First-principles data

| formula | symmetry | case | expt. | method | remark | result |
|---|---|---|---|---|---|---|
| Pb2GeSSe5 | P3m1 | on the lattice of Sn2GeSSe5 | - | rVV10 | - | electronic DOS in a window of about ±0.2 eV centered on the Fermi energy 0.718 states/eV per atom |
| Ca4TeSI2 | P2/m, #10 | cell parameters taken from Ba4TeSI2 | - | r2SCAN | - | lowest zone-center optical phonon frequency (negative if imaginary) -58.95 cm^-1 |
| Ta3S2 | I4/mmm, #139 | - | - | BEEF-vdW | - | E_form -0.63 eV atom⁻¹ |
| V2Ca3O8 | C2/m, #12 | - | - | PET-OMat-S (machine-learned potential) | - | average volume per atom 13.7 Å^3/atom |
| Cs2RbTeH | P4/mmm, #123 | - | - | MACE-MPA-0 (machine-learned potential) | - | E_form -0.68 eV atom⁻¹ |
| Sn2Pb3CdSe4Te2 | C2, #5 | - | - | LDA | doubtful: it includes the strain energy of another functional's geometry | E_form -0.40 eV atom⁻¹ |
| InCaO2I | C2/m, #12 | - | - | HSE06 | - | calculated energy band gap 2.82 eV |
| AlTl2AgF6 | Fm-3m, #225 | - | - | SevenNet-l3i5 (machine-learned potential) | - | average volume per atom 16.1 Å^3/atom |
| Ba2ZrTiO6 | Fm-3m | -0.75% uniaxial strain along [111] | - | rigid-ion Morse (force field) | - | energy relative to the unstrained structure 0.634 meV atom⁻¹; uniaxial stress σ (positive in tension) -1.962 GPa |
| AlRuNb | Cmcm, #63 | - | - | PBEsol | - | average volume per atom 15.5 Å^3/atom |
| Ni3Mo | Pm-3n, #223 | - | - | EAM (force field) | - | Hill-averaged shear modulus G_H 26.74 GPa; Hill-averaged Young's modulus 75.74 GPa; structural energy difference relative to the I4/mmm form 109.2 meV atom⁻¹; Poisson's ratio (Hill) 0.416 |
| SnSTe | C2/m, #12 | (100) biaxial strain, ε = +1.6% | - | HSE06 | - | electronic DOS in a window of about ±0.2 eV centered on the Fermi energy 0.098 states/eV per atom |
| BiSb3Te4I4 | P3m1, #156 | - | - | rVV10 | - | E_form -0.45 eV atom⁻¹ |
| IrCrTa2 | P4/mmm, #123 | (001) biaxial strain, ε = -1.2% | - | HSE06 | without LO-TO splitting | top zone-centre optical mode 299 cm^-1 |
| Gd2Si2O7 | C2/m | at 10 GPa | Gd2Si2O7 (P-1) at ambient pressure: volume 12.29 Å³/atom (diffraction) | BEEF-vdW | - | average volume per atom 12.9 Å^3/atom |
| GaRu2Hf | P4/mmm, #123 | - | - | HSE06 | - | electronic DOS in a window of about ±0.2 eV centered on the Fermi energy 0.365 states/eV per atom; average band velocity magnitude at E_F 6.154 10⁵ m/s |
| Al3PO7 | R3m, #160 | - | - | r²SCAN+D4 | - | m_h* (harmonic average over directions) 2.738 m₀ |
| SnPtMg | F-43m, #216 | - | - | WC | - | electronic DOS in a window of about ±0.2 eV centered on the Fermi energy 0.431 states/eV per atom; average band velocity magnitude at E_F 9.551 10⁵ m/s |
| Cu3Ni2Zr | P6/mmm, #191 | - | - | PET-OMat-S (machine-learned potential) | without LO-TO splitting | top zone-centre optical mode 354 cm^-1 |
| c-BN | - | [111] axis strained by +3.6%, remaining dimensions unchanged | - | CHGNet 0.3.0 (machine-learned potential) | - | energy relative to the unstrained structure 15.68 meV atom⁻¹; uniaxial stress σ (positive in tension) 23.51 GPa |
| Mo4N3 | I4/mmm, #139 | cell parameters taken from Nb4N3 | - | HSE06 | - | electronic DOS in a window of about ±0.2 eV centered on the Fermi energy 0.779 states/eV per atom |
| RuTiSr2O6 | Fm-3m, #225 | - | - | MACE-MPA-0 (machine-learned potential) | - | θ_D from the mean sound velocity 503.4 K |
| Mn2As | P4/nmm, #129 | - | - | PBEsol | - | magnetization M 1.62 μB per atom |
| B2NP | Pmn2_1, #31 | at a pressure of 9 GPa | - | r2SCAN | - | a-axis lattice constant 2.841 Å; lattice constant b 5.013 Å; lattice parameter c 4.683 Å; mass density 3.317 g/cm³; mean nearest-neighbour distance 1.663 Å; shortest N–neighbor distance in the first coordination shell 1.567 Å |